First-principles data

PBEsol run on Sn2Sc6SiTe3 (space group C2/m), at 1 GPa finished: near-Fermi-level density of states (DOS, window half-width ≈ 0.4 eV) = 0.344 states/eV per atom
evGW0@PBEsol run on NbLaO4 (space group I41/a) finished: calculated direct band gap = 6.572 eV; vs experiment: NbLaO4 (monoclinic fergusonite, C2/c): band gap = 4.35 eV (powder, UV-vis diffuse reflectance)
HSE12 run on HgCd3Se2STe (space group Cm) finished: calculated VBM–CBM gap = 1.2 eV
r²SCAN run on In3NAs2 (space group P3m1), +1% biaxial strain parallel to (10-10) finished: softest optical mode frequency at q = 0 (negative if unstable) = 37.85 1/cm
r²SCAN run on Tl3VO4 (space group Imm2), +1.5% uniaxial strain along [100] finished: longest V–neighbour distance in the first coordination sphere = 1.733 angstrom, mean ε_trans = -0.503 %
AM05 run on Co2TaB2 (space group I4/mmm), -2.25% biaxial strain parallel to (110) finished: volume = 9 Å^3/atom
r²SCAN run on ferroelectric orthorhombic HfO2 finished: softest optical mode frequency at q = 0 (negative if unstable) = 124.5 1/cm, average κ_L at room temperature = 11.26 W m-1 K-1, lattice thermal conductivity (κ_xx + κ_yy + κ_zz)/3 at room temperature with one isotope per element = 11.29 W m-1 K-1; vs experiment: HfO2 (phase not stated): thermal conductivity = 1.14 W/(m K) (298 to 698 K)
r²SCAN run on Ga3AgBa (space group I4mm), +1.6% biaxial strain parallel to (001) finished: cell parameter a = 4.609 angstrom, c-axis lattice parameter = 11.01 angstrom, crystallographic density D_x = 6.450 g/cc, average nearest-neighbor distance = 2.851 angstrom, smallest first-neighbour distance of silver = 2.684 angstrom, longest Ag–neighbour distance in the first coordination sphere = 2.698 angstrom
WC run on Ga2CuAuO4 (space group P-6m2) finished: volume = 12 Å^3/atom
HSE06+D3 run on BeSe (space group P-3m1) finished: calculated direct band gap = 5.245 eV; vs experiment: BeSe (zincblende, F-43m): smallest direct gap = 5.5 eV (direct gap at zone centre)
GAM run on ZnSb2 (space group Pna21) finished: E_f = 0.0 eV/atom
r²SCAN run on AgEuSeF (space group P4/nmm) finished: calculated VBM–CBM gap = 0.0 eV; vs experiment: band gap = 2.11 eV (powder, diffuse reflectance spectroscopy)
LDA run on Pt2Si (space group P4/nmm) (remark: doubtful: the average over energy may be far from the value at the Fermi level itself, and can even change the other way) finished: near-Fermi-level density of states (DOS, window half-width ≈ 0.2 eV) = 0.237 states/eV per atom
MVS run on AuCo2Fe2Ti (space group Imm2), +2% biaxial strain parallel to (001) (remark: doubtful) finished: magnetic moment per atom = 1.2 Bohr magnetons per atom
r²SCAN run on GaRhS (space group Pmn21) (remark: without LO-TO splitting) finished: highest-frequency Γ mode without LO–TO splitting = 399 1/cm
PET-OMAD-S+D3(BJ) (machine-learned potential) run on CaMgSe2 (space group P4/mmm), -1.5% biaxial strain in the (100) plane finished: volume = 22 Å^3/atom